First-principles data

* Al$_{6}$P$_{4}$AsSb in No. 6, neutral V$_\text{As}$ center, pure-element reservoirs, 48-atom supercell: GGA-PBEsol defect formation energy 3.7 eV
* ordered Mg$_{0.2}$Cd$_{0.8}$Se$_{0.2}$Te$_{0.8}$ in No. 8: LDA average electron effective mass 0.07 m_0
* In$_{2}$GeTe (1 1 0) in No. 122, t$_{film}$ = 4.5 Å: HSE calculated energy band gap 1.8 eV
* MgCu2SiS4 in Pmn21, Ga substituting for Mg, 1 in 4: HSE (remark: doubtful) calculated largest spacing between adjacent energy levels near the Fermi level 1.054 eV [lab value: undoped MgCu2SiS4 (Pmn21): band gap = 3.2 eV (powder, UV/Vis/NIR diffuse reflectance)]
* Al$_{3}$B$_{2}$As$_{5}$ in No. 160, neutral V$_\text{B}$ center (site 1 of 2), supercell size: 70 atoms: HSE calculated E$_{LUMO}$ − E$_{HOMO}$ 0.000 eV
* Ba$_{2}$Pt$_{4}$Cu$_{5}$Au in No. 65: r²SCAN ρ$_{calc}$ 11.82 g/cm³, mean distance to the closest neighbouring atom 2.684 Å, cell length a 5.423 Å, cell parameter along the b axis 9.777 Å, unit-cell edge length c 8.317 Å, average distance between Au and its 8 nearest neighbours 2.772 Å
* Zr$_{2}$Ta$_{2}$WC$_{5}$ in No. 12: GGA-PBEsol DOS within ~0.4 eV of E$_{F}$ 0.282 states/eV per atom
* CoPSe in No. 61: r²SCAN V/N 15 Å3/atom
* InAl3Te4 in P63mc, As substituting for Te (site 1 of 4), 1 in 24: r2SCAN+D3(BJ) substitution energy E$_{sub}$ 0.9 eV
* RbAlS$_{2}$ in No. 15: HSE12s calculated energy band gap 4.4 eV
* V$_{4}$CoOs$_{3}$ in No. 229: PBEsol+DMFT calculated energy band gap 0.0 eV
* Ba3GeO in Pnma, (100) surface, 7.5 Å film: r²SCAN mean distance to the closest neighbouring atom 2.729 Å, z$_{max}$ − z$_{min}$ of the slab's atomic positions 6.476 Å, closest atom–atom distance 2.463 Å
* Zn$_{4}$As$_{2}$Se in No. 63, Ge$_\text{As}$ center (6-fold site), 1 out of 8: HSE (remark: doubtful: it includes the strain energy of another functional's geometry) substitution energy E$_{sub}$ 1.7 eV
* Ta$_{2}$NbO$_{6}$ in No. 136: OFR2 (remark: doubtful: it includes the strain energy of another functional's geometry) formation energy from the elements -2.7 eV per atom
* Fe$_{2}$Ir$_{3}$Zn (1 1 0) in No. 123, t$_{film}$ = 3.8 Å: GGA-PBEsol magnetic moment 0.8 μB/atom
* ThGe in Fm-3m, Si substituting for Ge, 1 in 16: GGA-PBEsol DOS within ~0.4 eV of E$_{F}$ 0.399 states/eV per atom
* TaMo in P4/nmm, (100) surface, 4.8 Å film: vdW-DF3-opt1 (remark: doubtful: it includes the strain energy of another functional's geometry) γ$_{surf}$ 3.5 J m⁻²
* Ti$_{5}$MoCu$_{2}$ in No. 139: GGA-PBEsol (remark: without LO-TO splitting) highest phonon wavenumber at q = 0 (without LO–TO splitting) 260 cm⁻¹
* Sc$_{3}$Se in No. 62, La$_\text{Sc}$ center (14-fold site), 1 out of 24: rev-vdW-DF2 (remark: doubtful: it includes the strain energy of another functional's geometry) substitution energy E$_{sub}$ 0.4 eV
* Au$_{3}$Ag in No. 139: r2SCAN+SOC (remark: doubtful: it includes the strain energy of another functional's geometry) formation energy from the elements -0.1 eV per atom
* KAgInCl6 in C2: HSE (remark: doubtful: it includes the strain energy of another functional's geometry) formation energy from the elements -1.1 eV per atom
* MgMnAu$_{2}$ (1 1 0) in No. 123, t$_{film}$ = 6.8 Å: mBEEF DOS within ~0.2 eV of E$_{F}$ 0.368 states/eV per atom, maximum spin magnetic moment on a single atom 4.324 μB
* MgHfIr$_{2}$ in No. 123: GGA-PBEsol formation energy from the elements -0.8 eV per atom
* Mg$_{2}$ZnTe$_{3}$ (0 1 0) in No. 9, t$_{film}$ = 6.7 Å: HSE γ$_{surf}$ 0.3 J m⁻²
* Ru$_{2}$Ni$_{3}$CuAl$_{6}$ in No. 99, neutral V$_\text{Ru}$ center (site 2 of 2), supercell size: 48 atoms: r2SCAN+SOC DOS within ~0.4 eV of E$_{F}$ 0.374 states/eV per atom
* RbLiWO$_{4}$ (1 0 0) in No. 82, t$_{film}$ = 5.8 Å: HSE mean distance to the closest neighbouring atom 1.905 Å, z$_{max}$ − z$_{min}$ of the slab's atomic positions 4.104 Å, closest atom–atom distance 1.743 Å
* Ta$_{2}$WAlC$_{2}$ in No. 156, Zr$_\text{Ta}$ center (site 3 of 4), 1 out of 16: GGA-PBEsol (remark: doubtful: the cells may differ in a second way, such as a distortion that only some of them made, so their differences needn't come from the stated change) substitution energy E$_{sub}$ -0.5 eV
* Mg$_{3}$PdZn (1 1 0) in No. 12, t$_{film}$ = 8.7 Å: r²SCAN E$_{vac}$ − E$_{F}$ 3.5 eV
* TiTa$_{2}$Ru$_{4}$Al (1 1 0) in No. 123, t$_{film}$ = 6.6 Å: r²SCAN DOS within ~0.2 eV of E$_{F}$ 0.659 states/eV per atom
* LaZn$_{3}$Si (1 0 0) in No. 107, t$_{film}$ = 6.2 Å: GGA-PBEsol γ$_{surf}$ 1.3 J m⁻²
* YPd$_{2}$Bi in No. 123: r²SCAN cell length a 3.639 Å, unit-cell edge length c 6.432 Å, ρ$_{calc}$ 9.956 g/cm³, mean distance to the closest neighbouring atom 2.995 Å, average distance between Y and its 14 nearest neighbours 3.195 Å
* Ir$_{3}$CoSi$_{2}$ (1 1 0) in No. 26, t$_{film}$ = 3.5 Å: HSEsol calculated energy band gap 0.0 eV